Calculated properties

WMoS2Se2 (space group Pm) by PET-OMat-S+D3(BJ) (machine-learned potential) → isotropic shear modulus μ (Hill approximation) 37.37 GPa, E_Hill 93.20 GPa, ν_H 0.247
ordered Si0.75Ge0.25O2 (space group R-3) by r²SCAN → calculated largest spacing between adjacent energy levels near the Fermi level 3.549 eV, calculated ε(lowest unoccupied) − ε(highest occupied) 3.549 eV
InGa3TeSe3 (space group P3m1), Sb substituting for Se (site 2 of 3), 1 in 12 by PBE+D3(BJ) (remark: doubtful) → cell spin magnetic moment 0.334 μB, maximum local spin moment 0.079 μB
Si3Ge2C (space group Pm) by PW91 (remark: doubtful: it includes the strain energy of another functional's geometry) → mixing energy relative to SiGe and SiC in the Pm structure 148.4 meV atom⁻¹
Ba2Mn2OSe2F2(100) surface (space group I4/mmm), 6.4 Å thin film by GGA-PBEsol → mean nearest-neighbour distance 2.363 angstrom, geometric slab thickness excluding atomic radii 4.460 angstrom, smallest interatomic separation 1.916 angstrom
InGa2Al2P5 (space group Cm) by MACE-MPA-0 (machine-learned potential) → bulk modulus 85 GPa
β-Sn3N4(0001) surface (space group P6_3/m), 5.2 Å thin film by GGA-PBEsol → ionization potential (IP) 5.67 eV [experiment: Sn3N4 (Fd-3m): ionisation energy = 5.9 eV (film)]
beta-Cr2N (space group P-31m) by PBEsol+U → density of states within about 0.4 eV of the Fermi energy 1.005 states/eV per atom
HfWO4 (space group Cmmm), (010) surface, 6.9 Å film by GGA-PBE (remark: doubtful: it includes the strain energy of another functional's geometry) → surface energy per unit area 0.85 J m-2
hcp Ag(0001) surface, 9.7 Å thin film by EAM (force field) → surface energy per unit area 0.91 J m-2 [experiment: Ag (Fm-3m): mean surface energy = 1.13 J/m² (solid-vapor interface)]
Mg2ZnCd3O6 (space group Cm) by PBE+D3 → ΔE_f -1.77 eV atom⁻¹
CsReN2F2(001) surface (space group C2/c), 12.2 Å thin film by GGA-PBE (remark: doubtful: it includes the strain energy of another functional's geometry) → surface energy per unit area -0.01 J m-2
ordered In0.5Al0.5Sb(110) surface (space group I-42d), 6.7 Å thin film by GGA-PBEsol → mean nearest-neighbour distance 2.701 angstrom, geometric slab thickness excluding atomic radii 5.184 angstrom, smallest interatomic separation 2.647 angstrom
WSSe (space group P-3m1), freestanding sheet, 2-layer-thick film by r²SCAN+D3(BJ) → calculated min. direct gap 1.821 eV [experiment: WSSe (alloy, P63/mmc): optical gap = 1.77 eV (1 layer, micro-photoluminescence peak)]
rock-salt BaS (space group Fm-3m), (110) surface, 13.7 Å film by BLYP+D3(BJ) (remark: doubtful: it includes the strain energy of another functional's geometry) → surface energy per unit area 1.04 J m-2
Cr2SbTe(11-20) surface (space group P-6m2), 8.0 Å thin film by LDA → density of states within about 0.2 eV of the Fermi energy 0.626 states/eV per atom, degree of spin polarisation around E_F 16.70 %, maximum local spin moment 3.175 μB